W4Se7Te (space group Cm) by hybrid DFT (HSE06) -> calculated largest energy gap near the Fermi level 1.312 eV, calculated gap between the highest occupied and lowest unoccupied levels 1.312 eV
hcp zinc metal (space group P63/mmc), neutral O interstitial, relative to the pure elements, supercell of 36 atoms by DFT (PBE) (remark: doubtful: the k-mesh, or the interpolation on it, may be too coarse) -> formation energy E_f -1.13 eV
(0001)-oriented α-quartz germanium oxide surface (space group P3121), 9.6 Å slab by DFT (r2SCAN) (remark: doubtful: it includes the strain energy of another functional's geometry) -> surface energy 0.61 J m⁻²
cadmium indium selenide (space group I-42m) by MACE-MPA-0 (machine-learned potential) -> formation energy from the elements -0.59 eV/atom
GeSi2N4 (space group P21/m), neutral N monovacancy (site 3 of 4), 28 atoms per supercell by DFT (PBE) -> calculated largest energy gap near the Fermi level 1.218 eV, calculated gap between the highest occupied and lowest unoccupied levels 0.000 eV
TaNbO5 (space group Pm), Mo substituting for Nb, 1 in 4 by optB88-vdW (remark: doubtful: the moment doesn't fit the electron count, so bands are partly filled on this k-mesh) -> net magnetic moment of the simulation cell (spin only) 0.778 μB, largest atomic spin magnetic moment 0.550 μB
(0 1 0)-oriented Al2Ga3As5 surface (space group Cm), 8.1 Å slab by DFT (PBEsol) -> valence band maximum below the vacuum level 5.16 eV
AlGaIn2As4 (space group R3m), Ge substitutional on Ga, 1 in every 4 substituted by DFT (PBEsol) -> substitution energy 1.06 eV
Pt2GeSi, (100)-oriented film, t_film ≈ 7 Å, surface ∥ parent {110}_tet by DFT (PBE) -> electronic DOS in a window of about ±0.2 eV centered on the Fermi energy 0.270 states/eV per atom
In3Mg (space group I4/mmm) by DFT (LDA) -> electronic DOS in a window of about ±0.4 eV centered on the Fermi energy 0.454 states/eV per atom
AlScYLaO6 (space group I-4) by vdW-DF-cx (remark: doubtful: it includes the strain energy of another functional's geometry) -> mixing energy relative to LaYAl2O6 and LaYSc2O6 in the I-42m structure -0.490 meV atom⁻¹
SnSb2Te4 (space group R-3m), sheet, 1 layer by r²SCAN+rVV10 (remark: doubtful: it includes the strain energy of another functional's geometry) -> formation energy from the elements -0.12 eV/atom
AlGa2P2As (space group P3m1) by HSE06@PBE -> calculated minimum direct band gap 1.885 eV
Hf4TiZrS12, two-dimensional structure by DFT (r2SCAN) (remark: doubtful: it includes the strain energy of another functional's geometry) -> mixing enthalpy ΔH_mix with respect to ZrHf2S6 and TiHf2S6 in the same 2D structure 2.272 meV atom⁻¹
(11-20)-oriented CdMgSSe surface (space group P3m1), 4.2 Å slab by PBE+D3(BJ) -> valence band maximum below the vacuum level 6.26 eV
alpha-stannous oxide (space group P4/nmm), two-dimensional structure, 2 monolayers by DFT (LDA) -> valence band maximum below the vacuum level 4.81 eV; vs measured: SnO (P4/nmm): ionisation energy 4.65 eV (film, p-type, measured in air, photoelectron spectroscopy in air)
TiSr2GeO6 (space group Fm-3m) by DFT (PBEsol) -> calculated largest energy gap near the Fermi level 2.825 eV, calculated gap between the highest occupied and lowest unoccupied levels 2.825 eV
Sn2GeSe6 (space group C2/m), two-dimensional structure, 2 monolayers by revTPSS -> calculated minimum direct band gap 0.317 eV
(1 1 0)-oriented rocksalt barium sulphide surface (space group Fm-3m), 8.9 Å slab by WC -> valence band maximum below the vacuum level 3.86 eV; vs measured: BaS (cubic, Fm-3m): ionisation energy 4.9 eV (298 K, photoelectric threshold)
Ga2Pt2TaSc (space group Pmc21), neutral Ga-on-Sc antisite defect, relative to the pure elements, supercell of 24 atoms by DFT (r2SCAN) -> formation energy E_f 2.85 eV
AgRbF3 (space group Pm-3m), neutral Ag monovacancy, 35 atoms per supercell by r²SCAN+SOC -> electronic DOS in a window of about ±0.4 eV centered on the Fermi energy 0.242 states/eV per atom
InGaP2 (space group Pmn21) by DFT (PBEsol) -> mean atomic volume 22.6 Å3/atom
CaSb2 (space group Cmcm), neutral Ca vacancy, 30-atom cell, Ca-rich by PBE+D3 (remark: doubtful) -> formation energy E_f 2.83 eV
GeCrTe3 (space group R-3) by DFT (r2SCAN) -> largest atomic spin magnetic moment 3.266 μB; vs measured: ordered moment 3 μB (layered van der Waals crystal, ferromagnetic, single crystal, for Cr, 10 K, magnetization)